Task: estimate the PET-OMat-S (machine-learned potential) result for TiVGe₂ [Immm].
Answer: volume 15.4 Å³ per atom

Q: What does DFT-PBEsol give for AuNiPdGe [P3m1]?
A: The volume is 14.6 Å³ per atom.

Task: estimate the PET-OMAD-S (machine-learned potential) result for Pb₂SeTe [R3̄m].
Answer: volume 30.9 Å³ per atom

Task: estimate the DFT (r2SCAN) result for Al₂LaSbO₆ [P4/mmm] (1:1 superlattice).
Answer: volume 10.6 Å³ per atom

Task: estimate the DFT-PBE result for CoNiSSe [P6̄m2] (2:2 superlattice).
Answer: volume 14.1 Å³ per atom

Q: What does PET-OMat-S (machine-learned potential) give for anatase TiO2 [I41/amd]?
A: The volume is 11.7 Å³ per atom.
In the lab, TiO2 (I41/amd) shows a volume of 11.37 Å³/atom (298 K, diffraction).

Task: estimate the DFT-PBE result for ZnCdHg₄S₂Te₄ [P3m1] (1:1 superlattice).
Answer: volume 32.0 Å³ per atom

Task: estimate the PW91 result for wurtzite GaP [P6₃mc].
Answer: volume 21.2 Å³ per atom
In experiments on GaP (F-43m), the volume is 20.24 Å³/atom (diffraction).

Q: What does PBE+D3(BJ) give for ZrCl₄ [P2/c]?
A: The volume is 27.2 Å³ per atom.
As measured, it has a volume of 27.82 Å³/atom (diffraction).

Task: estimate the DFT-PBE result for NiIr [P4/mmm] (1:1 superlattice).
Answer: volume 12.8 Å³ per atom

Q: What does MACE-MPA-0 (machine-learned potential) give for Mo₂NiAg [Pmm2]?
A: The volume is 15.0 Å³ per atom.

Task: estimate the EAM (force field) result for Co₃Ni [Imm2].
Answer: volume 11.1 Å³ per atom